Calculated properties

Formula, Space group, System, Functional, Calculated minimum direct band gap [eV], experimental value
monoclinic ordered Mg0.5Cd0.5Cl2, "C2/m, No. 12", -, PBE+D3(BJ), 4.109, -
rutile (TiO2), -, -, PW91, 1.875, smallest direct gap 3.2 eV (rutile)
rhombohedral KSbO3, "R-3, No. 148", -, PBEsol+D3, 3.075, -
corundum-type In2O3, R-3c, "(0001) surface, 9.7 Å film", HSE06@PBE, 2.810, "bulk In2O3 (cubic, Ia-3): band gap 2.8 eV"
δ-GaSe, "P63mc, No. 186", "freestanding sheet, 4 layers", LDA, 0.952, "GaSe (P63mc): band gap 3.0 eV (film, 2 layers, 77 K, scanning tunnelling spectroscopy)"
trigonal Pb3S2Se(11-20) surface, "P-3m1, No. 164", 4.2 Å film, BLYP, 1.802, -
trigonal InGaSeTe, "P3m1, No. 156", "freestanding sheet, 1 layer", HSE06@PBE, 1.026, -
trigonal BaCd2Sb2(10-11) surface, "P-3m1, No. 164", 11.0 Å film, LDA, 0.812, -
trigonal PtSeTe(11-20) surface, "P3m1, No. 156", 3.9 Å film, PBE, 1.031, -
WMoTe4, Pmmn, -, HSE06, 1.274, -
BN, P-6m2, "sheet, 2 layers", optB88-vdW, 4.610, "BN (hexagonal (layered), P63/mmc): smallest direct gap 6.42 eV (film, 300 K, photocurrent excitation spectroscopy)"
orthorhombic ordered In0.5Ga0.5N(100) surface, "Pmn21, No. 31", 5.1 Å film, HSE06@PBE, 1.504, "In0.5Ga0.5N (alloy, wurtzite, P63mc): band gap 1.75 eV (film, 295 K, optical absorption)"
tetragonal LiBeAs(100) surface, "P4/nmm, No. 129", 7.5 Å film, PBEsol, 1.549, -
TiSiC2, P63mc, -, PBEsol, 0.988, -
monoclinic MgCdZn2S4(010) surface, "Cm, No. 8", 9.8 Å film, PBEsol, 2.409, -
scotlandite (PbSO3), -, "(010) surface plane, 8.0 Å film", PBEsol, 2.568, -
4H-SiC(10-10) surface, "P63mc, No. 186", "10.7 Å film, hydrogen-capped", PBE, 2.561, "bulk SiC (3C, F-43m): smallest direct gap 6.0 eV (298 K)"
diamond cubic Si(111) surface, -, "12.5 Å film, hydrogen-capped", LDA, 1.609, "bulk Si (Fd-3m): smallest direct gap 3.5 eV (single crystal, approximate)"
rock-salt NaF(001) surface, "Fm-3m, No. 225", 9.0 Å film, LDA, 5.977, bulk NaF (Fm-3m): band gap 11.5 eV
rhombohedral PbZnSe2, "R3m, No. 160", "freestanding sheet, 1 layer", HSE03, 2.160, -
rutile SnO2, P42/mnm, "(110) surface, 6.8 Å film", HSE06@PBE, 2.673, bulk SnO2 (P42/mnm): band gap 3.5 eV (approximate)
tetragonal K4OI2(100) surface, "I4/mmm, No. 139", 10.7 Å film, PBE+D3(BJ), 1.451, -
PbSb2O6-type SrSb2O6, P-31m, "(10-11) surface, 14.0 Å film", LDA, 2.047, -
rock-salt RbH(110) surface, -, 16.8 Å film, PBE+D4, 2.618, "bulk RbH (Fm-3m): band gap 4.91 eV (powder, optical transmission)"